First-principles data

crystal	symmetry	case	theory	remark	result	experiment
Sr4S3Se	Pm-3m	-	GLLB-SC	-	harmonic mean of the directional hole effective masses 0.623 m0	-
Zr2Ta	Cmmm	-	r²SCAN	-	V/N 21 Å3/atom	-
L10 MnPt	-	+2.25% biaxial strain in the (110) plane, other dimensions held	PBEsol+DMFT	-	calculated E_gap 0.0 eV	unstrained MnPt (P4/mmm): band gap = 0 eV (metallic, no gap)
Ge2N2O	Cmc2_1	+2% uniaxial strain along [010]	HISS	-	calculated E_gap 5.4 eV	-
CaN6	P2_1/m	-	r²SCAN	-	V/N 13 Å3/atom	-
PbGe3	R3m	-	GGA-PBEsol	-	second-order elastic constant C33 99.56 GPa; second-order elastic constant C44 24.45 GPa; ν_VRH 0.275; longitudinal wave speed c_L in a polycrystal 3.665 km s⁻¹; transverse sound velocity v_t of the polycrystalline aggregate 2.043 km s⁻¹; θ_D from elastic constants 225.5 K	-
SnCdCa	P6_3mc	on the lattice of SrCdSn	WC	without LO-TO splitting	highest phonon wavenumber at q = 0 (without LO–TO splitting) 180 1/cm	-
AlGaInN3	Cm	-	r²SCAN	without LO-TO splitting	highest phonon wavenumber at q = 0 (without LO–TO splitting) 706 1/cm	-
Pt2CdZnMg2O8	Imm2	-	r²SCAN	-	static ε_r 10	-
VWGeSi3	Cm	-	r2SCAN+SOC	-	mean density of states in a window of roughly ±0.2 eV centred on E_F 0.314 states/eV per atom	-
HgMg2O3	P4_2/mmc	-	HSE	-	formation enthalpy -1.8 eV/atom	-
Al5PdY	P4/mmm	-	r²SCAN	-	phonon-limited basal-plane resistivity at 300 K 9.715 micro-ohm cm; c-axis ρ_e-ph at 300 K 23.90 micro-ohm cm; λ_ep 0.291; 300 K electron mean free path 14.55 nm	-
Cs2GeF2Cl4	I4/mmm	at 1 GPa	r2SCAN+D3(BJ)	-	average high-frequency dielectric constant 2.625; n_∞ (orientational average) 1.620; extraordinary minus ordinary refractive index -0.063	-
rock-salt SrO	Fm-3m	+3.6% shear strain between [001] and [110]	r²SCAN	-	lowest q = 0 optical phonon frequency ν_opt (minus sign if imaginary) 214.6 1/cm	-
PtCoBaP2	I-4m2	-	vdW-DF2	-	net magnetic moment μ 0.3 Bohr magnetons per atom	-
ZnMg7	P-6m2	-	SCAN	-	V/N 21 Å3/atom	-
AlZrY	P4/nmm	-	optB88-vdW	-	V/N 25 Å3/atom	-
Bi3SbO2Te4	Cm	-	GGA-PBEsol	-	V/N 28 Å3/atom	-
Mo6GeSi	Pm-3	-	GGA-PBEsol	-	ν_VRH 0.282; longitudinal wave speed c_L in a polycrystal 6.767 km s⁻¹; transverse sound velocity v_t of the polycrystalline aggregate 3.729 km s⁻¹; θ_D from elastic constants 506.5 K	-
TaLiF6	Fm-3m	-	GGA-PBEsol	-	calculated E_gap 6.2 eV	-
W4ZrSc	F-43m	-	r²SCAN	-	a-axis length 7.614 angstrom; theoretical density 13.11 g cm⁻³; average nearest-neighbor distance 2.843 angstrom	-
AcSCl	F-43m	-1% biaxial strain in the (111) plane	BEEF-vdW	-	total energy per atom referenced to zero strain 1.315 meV per atom; average in-plane stress (tensile positive) -0.662 GPa	-
Al4GaAs5	Cm	-	TASK	-	calculated smallest direct gap 2.917 eV	-
Sn2HfSe5Te	Cm	on the lattice of HfPt2Se5Te	HSE	-	calculated E_gap 0.3 eV	-